Compound, Symmetry, Case, experimental value, Theory, Result
tetragonal PbSn₄STe₄, "I4/mmm, No. 139", -, -, DFT-r2SCAN, lattice constant a 4.455 Å; lattice constant c 31.48 Å
BaMg5Ga2, Immm, -, -, DFT-r2SCAN, lattice constant a 4.516 Å; lattice constant b 8.169 Å; lattice constant c 10.86 Å; density 3.301 g/cm³; mean distance to the nearest neighbour 2.851 Å; shortest distance between two atoms 2.727 Å
YNi₂Sb₂, -, "thin (100)-oriented layer, around 9 Å in thickness, indices relative to the ordered structure's axes", -, DFT-PBEsol, lattice constant a 4.350 Å; lattice constant b 9.917 Å; mean distance to the nearest neighbour 2.546 Å; height between the outermost atoms 7.254 Å
monoclinic Hf₂ZrTiO₈, "Pm, No. 6", "substitutional N impurity at the O site (NO) (site 7 of 8), 12.5% N doping", -, DFT-PBEsol, lattice constant a 5.520 Å; lattice constant b 3.277 Å; lattice constant c 6.421 Å; mean distance from the doped site to its 12 nearest neighbours 2.416 Å; change in volume per atom 1.047 %
monoclinic Cu₂CdSiSSe₃, "Cm, No. 8", -, -, DFT-HSE06, lattice constant a 8.005 Å; lattice constant b 8.051 Å; lattice constant c 6.700 Å; density 5.106 g/cm³; mean distance to the nearest neighbour 2.296 Å; β of the conventional cell 126.1 °
FePt2Ni, I-4m2, -, "FePt2Ni (ferronickelplatinum, P4/mmm): density 15.39 g/cm³", DFT-r2SCAN, lattice constant a 3.752 Å; lattice constant c 7.701 Å; density 15.46 g/cm³; mean distance to the nearest neighbour 2.653 Å; shortest distance between two atoms 2.653 Å
orthorhombic CrPtPdNi, "F222, No. 22", "substitutional Mn impurity at the Cr site (MnCr), 1/8 substitution", -, DFT-PBEsol, lattice constant a 5.349 Å; lattice constant b 5.349 Å; lattice constant c 7.323 Å; mean distance from the doped site to its 12 nearest neighbours 2.658 Å; change in volume per atom 0.179 %
tetragonal CaYSe₂, "P4/mmm, No. 123", "substitutional S impurity at the Se site (SSe) (next to 4 Ca and 2 Y), 5% S doping", -, DFT-r2SCAN, lattice constant a 4.107 Å; lattice constant c 5.814 Å; mean distance from the doped site to its 6 nearest neighbours 2.841 Å; change in volume per atom -0.594 %
tetragonal W₂IrRh, "I4/mmm, No. 139", -, -, DFT-r2SCAN, lattice constant a 3.888 Å; lattice constant c 7.806 Å; density 18.65 g/cm³; mean distance to the nearest neighbour 2.749 Å; shortest distance between two atoms 2.749 Å
monoclinic SnGe₃SeTe₃, "Cm, No. 8", "substitutional Al impurity at the Ge site (AlGe) (site 3 of 3), 1/18 substitution", -, DFT-r2SCAN, lattice constant a 14.10 Å; lattice constant b 4.218 Å; lattice constant c 7.818 Å; mean distance from the doped site to its 6 nearest neighbours 2.853 Å; change in volume per atom -0.677 %
Zn8S3Se4Te, P3m1, "In substituting for Zn (site 2 of 8), 1 in 24", -, DFT-r2SCAN, lattice constant a 3.989 Å; lattice constant c 26.27 Å; mean distance from the doped site to its 4 nearest neighbours 2.714 Å; change in volume per atom 1.834 %
monoclinic KCaBrI₂, "P2₁/m, No. 11", -, -, DFT-r2SCAN, lattice constant a 8.970 Å; lattice constant b 4.640 Å; lattice constant c 10.26 Å; density 3.275 g/cm³; mean distance to the nearest neighbour 3.026 Å; β of the conventional cell 101.2 °
monoclinic Y₂GeO₅, "C2/c, No. 15", "substitutional Cu impurity at the Ge site (CuGe), 1/4 substitution", -, DFT-r2SCAN, lattice constant a 14.92 Å; lattice constant b 6.788 Å; lattice constant c 10.41 Å; mean distance from the doped site to its 4 nearest neighbours 1.810 Å; change in volume per atom -1.259 %
In4P3Sb, Pmm2, "Fe substituting for In (next to 2 P and 2 Sb), 1 in 16", -, DFT-r2SCAN, lattice constant a 4.174 Å; lattice constant b 8.554 Å; lattice constant c 6.112 Å; mean distance from the doped site to its 4 nearest neighbours 2.469 Å; change in volume per atom -2.135 %
Hf3Ti2Ge3, P63/mcm, -, -, DFT-r2SCAN, lattice constant a 7.806 Å; lattice constant c 5.333 Å
AlNbO4, I41md, -, -, DFT-r2SCAN, lattice constant a 6.467 Å; lattice constant c 5.918 Å
LaPt2Zn2, I4/mmm, -, -, DFT-r2SCAN, lattice constant a 4.036 Å; lattice constant c 11.91 Å
monoclinic SnPtS₂Te₂, "Pm, No. 6", -, -, r²SCAN+D3(BJ), lattice constant a 5.801 Å; lattice constant b 3.848 Å; lattice constant c 6.585 Å
cubic Nb₃Sn, -, "substitutional Mo impurity at the Sn site (MoSn), 1/8 substitution", -, DFT-r2SCAN, lattice constant a 5.289 Å; mean distance from the doped site to its 12 nearest neighbours 2.912 Å; change in volume per atom -0.859 %
trigonal TiNbMo, "P3m1, No. 156", -, -, DFT-r2SCAN, lattice constant a 4.494 Å; lattice constant c 2.861 Å
Cd3Hg4ZnTe8, Pm, -, -, DFT-r2SCAN, lattice constant a 7.971 Å; lattice constant b 4.606 Å; lattice constant c 15.26 Å
hexagonal ScNi₅, "P6/mmm, No. 191", -, "a = 4.69, c = 3.887 Å (diffraction)", DFT-PBEsol, lattice constant a 4.677 Å; lattice constant c 3.906 Å
FeRh2Co, I-4m2, -, -, DFT-PBEsol, lattice constant a 3.639 Å; lattice constant c 7.386 Å; density 10.88 g/cm³; mean distance to the nearest neighbour 2.573 Å; shortest distance between two atoms 2.573 Å
cubic Fr₂LiYAt₆, "Fm3̄m, No. 225", "substitutional S impurity at the At site (SAt), 1/24 substitution", -, DFT-r2SCAN, lattice constant a 12.33 Å; mean distance from the doped site to its 2 nearest neighbours 2.411 Å; change in volume per atom -1.499 %
tetragonal Ta₄FeCo, "I422, No. 97", -, -, DFT-r2SCAN, lattice constant a 6.043 Å; lattice constant c 5.053 Å
triclinic BaPdI₄O₁₂, "P1, No. 1", "substitutional Sn impurity at the I site (SnI) (site 3 of 4), 8.33% Sn doping", -, DFT-PBEsol, lattice constant a 5.715 Å; lattice constant b 7.351 Å; lattice constant c 7.789 Å; mean distance from the doped site to its 3 nearest neighbours 2.008 Å; change in volume per atom -2.382 %
orthorhombic EuH₂C₂O₆, "Amm2, No. 38", "substitutional Si impurity at the C site (SiC) (site 1 of 3), 1/8 substitution", -, DFT-PBEsol, lattice constant a 4.849 Å; lattice constant b 15.62 Å; lattice constant c 7.920 Å; mean distance from the doped site to its 2 nearest neighbours 1.556 Å; change in volume per atom 2.945 %
perovskite CaMoO₃, -, -, "a = 5.582, b = 7.78, c = 5.451 Å (diffraction, on the paper's own axes)", DFT-r2SCAN, lattice constant a 5.584 Å; lattice constant b 7.753 Å; lattice constant c 5.421 Å
Sc2Rh4ZnCd, P4/mmm, -, -, DFT-r2SCAN, lattice constant a 4.456 Å; lattice constant c 6.295 Å; density 9.023 g/cm³; mean distance to the nearest neighbour 2.707 Å; mean distance from Cd to its 8 nearest neighbours 2.773 Å
CrCo₂Ga Heusler alloy, -, "substitutional Ge impurity at the Ga site (GeGa), 1/8 substitution", -, DFT-r2SCAN, lattice constant a 5.675 Å; mean distance from the doped site to its 8 nearest neighbours 2.436 Å; change in volume per atom 0.062 %
trigonal Mo₄S₂SeTe₅, "P3m1, No. 156", "substitutional P impurity at the S site (PS) (site 2 of 2), 1/6 substitution", -, r²SCAN+rVV10, lattice constant a 3.429 Å; lattice constant c 26.88 Å; mean distance from the doped site to its 3 nearest neighbours 2.433 Å; change in volume per atom -0.816 %
tetragonal Cs₃CdH₅, "I4/mcm, No. 140", "substitutional K impurity at the Cs site (KCs) (8-fold site), 1/24 substitution", -, DFT-r2SCAN, lattice constant a 8.347 Å; lattice constant c 12.66 Å; mean distance from the doped site to its 8 nearest neighbours 3.072 Å; change in volume per atom -1.022 %